Calculated properties

Crystal & Space group & Theory & Result & observed \\
\hline
cubic CoVSi & F$\bar{4}$3m, no. 216 & r2SCAN & volume 13.0 Å³ per atom & CoVSi (Pnma): volume 12.23 Å³/atom (293 K, diffraction) \\
tetragonal In$_2$MgTe$_4$ & I4/m, no. 87 & WC & hole mass (harmonic mean over directions) 0.538 m_e & - \\
Fe3Co4Ge & P4/mmm & PBEsol+SOC & density of states within about 0.2 eV of the Fermi level 0.776 states/eV per atom; largest spin moment on one atom 2.809 μB; largest orbital moment on one atom, in size 0.073 μB & - \\
CuAu5 & Cmmm & PET-OMat-S (machine-learned potential) & volume 17.0 Å³ per atom & - \\
cubic IrV & Pm$\bar{3}$m, no. 221 & r2SCAN+SOC & magnetic moment 0.95 μB per atom & - \\
tetragonal ZrTe & P4/nmm, no. 129 & PBEsol & shear modulus (Hill average) 42.67 GPa; Young's modulus (Hill average) 104.3 GPa; elastic constant C11 155.6 GPa; elastic constant C12 83.82 GPa; elastic constant C13 30.89 GPa; elastic constant C33 57.87 GPa & - \\
tetragonal Ni$_3$Zr$_5$ & P4/mmm, no. 123 & r2SCAN & formation energy -0.26 eV per atom & - \\
tetragonal SnGa$_2$In & P4/mmm, no. 123 & PBEsol & formation energy 0.04 eV per atom & - \\